Calculated properties

formula  symmetry  case  experiment  functional  result
cubic antiperovskite Ca₃NSb  -  -  -  PET-OMAD-S (machine-learned potential)  shear modulus (VRH average) 53.61 GPa; Young's modulus (Voigt–Reuss–Hill average) 124.0 GPa; elastic tensor component C11 131.6 GPa; elastic tensor component C12 24.61 GPa; elastic tensor component C44 53.68 GPa; Poisson's ratio from the Hill-averaged bulk and shear moduli 0.157
ordered Sc₀.₅Al₀.₅N  P4̄m2  -  -  DFT-PBEsol  shear modulus (VRH average) 58.62 GPa; Young's modulus (Voigt–Reuss–Hill average) 157.7 GPa; elastic tensor component C11 296.5 GPa; elastic tensor component C12 64.34 GPa; elastic tensor component C13 143.7 GPa
Au₂CuIn  P6̄m2  -  -  PET-OMAD-S (machine-learned potential)  shear modulus (VRH average) 21.44 GPa; Young's modulus (Voigt–Reuss–Hill average) 60.66 GPa; elastic tensor component C11 132.3 GPa; elastic tensor component C12 110.2 GPa; elastic tensor component C13 107.0 GPa; elastic tensor component C33 158.5 GPa
HfN₃Zr₂  I4/mmm  -  -  PET-OMAD-S (machine-learned potential)  shear modulus (VRH average) 144.1 GPa; Young's modulus (Voigt–Reuss–Hill average) 363.5 GPa; elastic tensor component C11 432.8 GPa; elastic tensor component C12 221.2 GPa; elastic tensor component C13 108.9 GPa; elastic tensor component C33 541.9 GPa
diamond-cubic Ge  Fd3̄m  biaxial ε∥ = +0.75%, (001) plane  unstrained Ge (Fd-3m): shear modulus 54.8 GPa, Young's modulus 132 GPa, Poisson's ratio 0.28; unstrained Ge (cubic, Fd-3m): longitudinal speed of sound 5.295 km/s (0 K)  DFT-PBEsol  shear modulus (VRH average) 47.37 GPa; Young's modulus (Voigt–Reuss–Hill average) 114.4 GPa; E_strained − E_unstrained 0.880 meV atom⁻¹; mean in-plane stress (negative in compression) 0.900 GPa; Poisson's ratio from the Hill-averaged bulk and shear moduli 0.207; longitudinal sound velocity vl (polycrystalline) 4.948 km/s
wurtzite TeZn  P6₃mc  -  TeZn (F-43m): shear modulus 23.4 GPa, Young's modulus 60 GPa (polycrystal, 298 K)  PET-OMAD-S (machine-learned potential)  shear modulus (VRH average) 23.25 GPa; Young's modulus (Voigt–Reuss–Hill average) 60.09 GPa; elastic tensor component C11 81.64 GPa; elastic tensor component C12 36.80 GPa; elastic tensor component C13 25.93 GPa; elastic tensor component C33 93.84 GPa
rock salt BrK  -  -  shear modulus 7.9 GPa, Young's modulus 26.9 GPa (cubic, single crystal), C11 34.68 GPa (cubic, single crystal, 298 K), C12 5.8 GPa (NaCl type, single crystal, 298 K, adiabatic), C44 5.07 GPa (cubic, single crystal, 298 K), Poisson's ratio 0.28 (polycrystal, 298 K)  PET-OMAD-S (machine-learned potential)  shear modulus (VRH average) 7.85 GPa; Young's modulus (Voigt–Reuss–Hill average) 20.02 GPa; elastic tensor component C11 34.97 GPa; elastic tensor component C12 4.85 GPa; elastic tensor component C44 4.91 GPa; Poisson's ratio from the Hill-averaged bulk and shear moduli 0.276
rock-salt RbH  Fm-3m  -  -  PET-OMAD-S (machine-learned potential)  shear modulus (VRH average) 9.05 GPa; Young's modulus (Voigt–Reuss–Hill average) 22.69 GPa; elastic tensor component C11 30.85 GPa; elastic tensor component C12 7.51 GPa; elastic tensor component C44 7.63 GPa; highest zone-center phonon frequency of the computed cell 697.1 1/cm
MoN₄Nb₂Zr  P6̄m2  -  -  PET-OMAD-S (machine-learned potential)  shear modulus (VRH average) 148.8 GPa; Young's modulus (Voigt–Reuss–Hill average) 380.7 GPa; elastic tensor component C11 476.7 GPa; elastic tensor component C12 191.5 GPa; elastic tensor component C13 191.4 GPa; elastic tensor component C33 487.6 GPa
HfPdRuSi₂  I4̄m2  -  -  PET-OMat-S (machine-learned potential)  shear modulus (VRH average) 83.64 GPa; Young's modulus (Voigt–Reuss–Hill average) 217.3 GPa; elastic tensor component C11 268.6 GPa; elastic tensor component C12 155.0 GPa; elastic tensor component C13 112.8 GPa; elastic tensor component C33 327.2 GPa
cubic SZn  -  biaxial ε∥ = +1%, (001) plane  unstrained SZn (F-43m): longitudinal speed of sound 5.398 km/s (295 K, Voigt-Reuss-Hill average of measured elastic constants); unstrained SZn (cubic, F-43m): shear modulus 31.5 GPa; unstrained SZn (sphalerite, F-43m): Poisson's ratio 0.29 (CVD material); unstrained SZn (zincblende, F-43m): Young's modulus 75 GPa  DFT-PBEsol  shear modulus (VRH average) 34.53 GPa; Young's modulus (Voigt–Reuss–Hill average) 90.19 GPa; E_strained − E_unstrained 0.751 meV atom⁻¹; Poisson's ratio from the Hill-averaged bulk and shear moduli 0.306; longitudinal sound velocity vl (polycrystalline) 5.428 km/s
half-Heusler NiSbTi  -  -  -  PET-OMAD-S (machine-learned potential)  shear modulus (VRH average) 44.97 GPa; Young's modulus (Voigt–Reuss–Hill average) 120.6 GPa; elastic tensor component C11 189.5 GPa; elastic tensor component C12 95.20 GPa; elastic tensor component C44 43.58 GPa; Poisson's ratio from the Hill-averaged bulk and shear moduli 0.341
w-BN  -  biaxial ε∥ = -1.2%, (101̄0) plane  BN (F-43m): Poisson's ratio 0.12 (single crystal, dense-aggregate value from single-crystal elastic constants); unstrained BN (cubic, F-43m): shear modulus 409 GPa; unstrained BN (phase not stated): Young's modulus 85.5 GPa (ceramic, 298 K, parallel to grain)  DFT-PBEsol  shear modulus (VRH average) 404.7 GPa; Young's modulus (Voigt–Reuss–Hill average) 917.5 GPa; E_strained − E_unstrained 5.722 meV atom⁻¹; mean in-plane stress (negative in compression) -13.15 GPa; Poisson's ratio from the Hill-averaged bulk and shear moduli 0.134
Cu₃GaO₆Sc₂  C2/m  -  -  PET-OMAD-S (machine-learned potential)  shear modulus (VRH average) 49.47 GPa; Young's modulus (Voigt–Reuss–Hill average) 133.6 GPa; highest zone-center phonon frequency of the computed cell 688.1 1/cm; energy relative to the composition-weighted average of CuGaO₂ and CuScO₂ in their R3̄m forms 27.62 meV atom⁻¹; Poisson's ratio from the Hill-averaged bulk and shear moduli 0.350; longitudinal sound velocity vl (polycrystalline) 6.465 km/s
chalcopyrite CuGaTe₂  -  -  Young's modulus 60.4 GPa (chalcopyrite, ultrasound)  DFT-PBEsol  shear modulus (VRH average) 26.57 GPa; Young's modulus (Voigt–Reuss–Hill average) 68.87 GPa; elastic tensor component C11 79.42 GPa; elastic tensor component C12 45.30 GPa; elastic tensor component C13 44.57 GPa; elastic tensor component C33 78.86 GPa
KS₃Ta  Pm3̄m  -  -  PET-MAD-S 1.6 (machine-learned potential)  shear modulus (VRH average) 46.21 GPa; Young's modulus (Voigt–Reuss–Hill average) 118.4 GPa; elastic tensor component C11 182.1 GPa; elastic tensor component C12 44.13 GPa; elastic tensor component C44 35.17 GPa; Poisson's ratio from the Hill-averaged bulk and shear moduli 0.281
TiInN2  P4/nmm  2 + 2 superlattice  -  PET-MAD-S 1.6 (machine-learned potential)  shear modulus (VRH average) 128.5 GPa; Young's modulus (Voigt–Reuss–Hill average) 319.6 GPa; Poisson's ratio from the Hill-averaged bulk and shear moduli 0.244; longitudinal sound velocity vl (polycrystalline) 7.324 km/s; aggregate shear-wave velocity VS 4.263 km/s; θD from elastic constants 629.4 K
InN₃Sc₂  I4/mmm  +2.4% [001] uniaxial strain  -  DFT-PBEsol  shear modulus (VRH average) 127.6 GPa; Young's modulus (Voigt–Reuss–Hill average) 311.6 GPa; elastic tensor component C11 415.9 GPa; elastic tensor component C12 89.32 GPa; elastic tensor component C13 109.4 GPa
ordered Ta₀.₅Nb₀.₅N  P6̄m2  -  -  DFT-PBEsol  shear modulus (VRH average) 242.2 GPa; Young's modulus (Voigt–Reuss–Hill average) 590.4 GPa; elastic tensor component C11 637.4 GPa; elastic tensor component C12 219.8 GPa; elastic tensor component C13 153.5 GPa; elastic tensor component C33 833.9 GPa
CsCl-type CaPd  Pm3̄m  -  -  PET-OMat-S (machine-learned potential)  shear modulus (VRH average) 9.88 GPa; Young's modulus (Voigt–Reuss–Hill average) 27.90 GPa; elastic tensor component C11 55.41 GPa; elastic tensor component C12 51.47 GPa; elastic tensor component C44 24.30 GPa; Poisson's ratio from the Hill-averaged bulk and shear moduli 0.412
BGaP₂  R3m  -  -  PET-MAD-S 1.6 (machine-learned potential)  shear modulus (VRH average) 81.08 GPa; Young's modulus (Voigt–Reuss–Hill average) 195.9 GPa; elastic tensor component C11 212.5 GPa; elastic tensor component C12 50.89 GPa; elastic tensor component C13 51.19 GPa; elastic tensor component C33 284.1 GPa
Al₂CuTi  P6̄m2  -  -  EAM (force field)  shear modulus (VRH average) 28.26 GPa; Young's modulus (Voigt–Reuss–Hill average) 76.37 GPa; elastic tensor component C11 144.7 GPa; elastic tensor component C12 81.59 GPa; elastic tensor component C13 53.65 GPa; elastic tensor component C33 115.6 GPa
rock salt CaO  Fm3̄m  pressurized to 16 GPa  CaO (Fm-3m) at ambient pressure: Young's modulus 200 GPa (ceramic), C12 57.67 GPa (single crystal, 300 K, resonant ultrasound spectroscopy), C44 83 GPa; CaO (NaCl type, Fm-3m) at ambient pressure: C11 223 GPa (single crystal, 298 K, adiabatic); CaO (lime, Fm-3m) at ambient pressure: shear modulus 81.2 GPa (298 K, isotropic average); CaO (rock salt, Fm-3m) at ambient pressure: Poisson's ratio 0.218 (single crystal, 298 K, Hill average from single-crystal constants, ultrasonic pulse)  PET-OMAD-S (machine-learned potential)  shear modulus (VRH average) 92.00 GPa; Young's modulus (Voigt–Reuss–Hill average) 234.6 GPa; elastic tensor component C11 366.9 GPa; elastic tensor component C12 77.05 GPa; elastic tensor component C44 67.30 GPa; Poisson's ratio from the Hill-averaged bulk and shear moduli 0.275
CN₂VZr₂  P3̄m1  -  -  SevenNet-0 (machine-learned potential)  shear modulus (VRH average) 53.60 GPa; Young's modulus (Voigt–Reuss–Hill average) 150.8 GPa; elastic tensor component C11 344.2 GPa; elastic tensor component C12 223.6 GPa; elastic tensor component C13 229.7 GPa; elastic tensor component C33 390.1 GPa